DFT (r2SCAN) run on Nb5Sb4(210) surface [I4/m] (remark: perhaps lowered by a distortion) finished: surface energy γ = 0.95 J/m^2
r2SCAN+rVV10 run on LiSbSe2 [C2/c] finished: V/N = 23.5 A^3/atom
DFT (r2SCAN) run on TiNbC2 [R-3m] finished: bulk elastic modulus = 287 GPa
DFT (r2SCAN) run on V6Fe7 [R-3m], dilute Pt solute finished: enthalpy of solution of Pt = -1.09 eV, solution energy of Pt at the solubility limit = 0.89 eV, Pt-induced volume change per dopant atom = 5.2 Å^3
hybrid DFT (HSE06) run on SrLa2Te4 [I-42d] finished: computed minimum vertical gap between the valence and conduction bands = 1.92 eV, computed electronic band gap Eg with SOC included = 1.61 eV
a hybrid's calculation of manganese's light (HSE06 ΔSCF on r2SCAN+U's structure, scaled to measurement) run on K2MgF4 [I4/mmm] finished: emission energy Eem of Mn²⁺ = 1.996 eV
r2SCAN, against HSE06's band edges run on In4Sn3O12 [P-1], I_{i} finished: distance of the deepest charge transition level from the closer band edge = 1.18 eV
DFT (r2SCAN) run on Fe2P-type Pt2Ge [P-62m] finished: shear modulus G = 34 GPa, E-modulus = 95 GPa
DFT (r2SCAN) run on WAl15C8 [P3m1] finished: mass density = 3.61 g/cm3, energy relative to competing phases = 277 meV per atom, cohesive energy per atom = 5.06 eV atom⁻¹, DOS(EF) = 0.17 per eV per atom
r2SCAN+rVV10 run on Ruddlesden-Popper barium orthoplumbate [I4/mmm] finished: formation energy = -2.28 eV atom⁻¹
DFT (r2SCAN) run on ordered Hf0.5Zr0.5Mo2 [F-43m] finished: shear modulus G = 66 GPa, E-modulus = 179 GPa
r2SCAN+rVV10 run on Cd2ZnTe2Se [Cmc21] finished: Debye sound velocity = 1.91 km s⁻¹, max. P-wave velocity VP over all directions = 3.85 km s⁻¹, min. single-crystal sound speed (all directions) = 1.56 km s⁻¹, longitudinal acoustic impedance of the polycrystalline aggregate = 20.3 MRayl, Cahill–Watson–Pohl κL,min at T = 300 K = 0.39 W m⁻¹ K⁻¹